DFT results

Ge3H, sheet / HSE06 / calculated E_g^dir 0.755 eV
MoSi2-type Au2Al [I4/mmm], (001) surface, 13.1 Å film / vdW-DF-cx / D(E) averaged from about 0.2 eV below to about 0.2 eV above E_F 0.274 states/eV per atom
SrBiS2F [P4/nmm], nanosheet, 1-layer-thick film / HSE06@PBE / calculated E_g^dir 1.284 eV; vs experimental value: SrBiS2F (P4/nmm): optical gap = 1.07 eV (at an unstated temperature, by optical absorption, on a powder)
Al2GaN3 [I4/mmm], C substituting for N (next to 2 Al and 4 Ga), 1 in 15 / LDA (remark: doubtful: it includes the strain energy of another functional's geometry) / substitution energy E_sub 4.42 eV
AgCu3O2, (0001) film, about 12 Å thick (on the ordered crystal's own axes), with Se for the outermost O / LDA / calculated energy gap 0.90 eV
Zr2Fe [I4/mcm], Co substituting for Fe, 1 in 8 / r2SCAN+rVV10 / D(E) averaged from about 0.4 eV below to about 0.4 eV above E_F 0.955 states/eV per atom
BaPSe3 [P21/c], (010) slab, film thickness 16.3 Å / PBE / work function Φ 4.31 eV
Li2NbBiO6 [R-3], (11-20) slab, film thickness 10.5 Å / PBE / mean nearest-neighbor separation 1.958 Å / slab thickness d between the centres of the outermost atoms 9.796 Å / shortest interatomic distance d_min 1.777 Å
MgZnO2 [P3m1], silver-for-magnesium substitution (site 3 of 3), 11.1% Ag doping / PBE / calculated largest spacing between adjacent energy levels near the Fermi level 1.188 eV / calculated energy separation between the highest filled and lowest empty states 0.000 eV; vs experimental value: Mg0.5Zn0.5O (alloy): band gap = 4.5 eV (film)
Y5In3O12 [P1] / r2SCAN+D3(BJ) / energy of mixing ΔE_mix (reference states: In2O3 and Y2O3, both in space group Pbcn) 1.528 meV atom⁻¹
delafossite copper indium oxide [R-3m] / PBE / volume 14.2 Å^3/atom; vs experimental value: volume = 13.60 Å³/atom (diffraction)
TiGeSi [F222], (110) slab, film thickness 6.4 Å / PBEsol / work function Φ 4.67 eV
Sn6AlSi14Ge21 [Cm] / r²SCAN / calculated energy separation between the highest filled and lowest empty states 0.000 eV
InGaN2 [R3m], selenium-for-nitrogen substitution (next to 1 Ga and 3 In), substitution level 1/14 / PBE / substitution energy E_sub 1.54 eV
K2ClBr [R-3m], (11-20) surface, 6.6 Å film / PBE / ionization energy 5.40 eV
Ga2AlAsSb2 [Imm2], neutral As-on-Sb antisite (next to 4 Ga), 30-atom cell / HSE06@PBE / calculated largest spacing between adjacent energy levels near the Fermi level 0.957 eV / calculated energy separation between the highest filled and lowest empty states 0.957 eV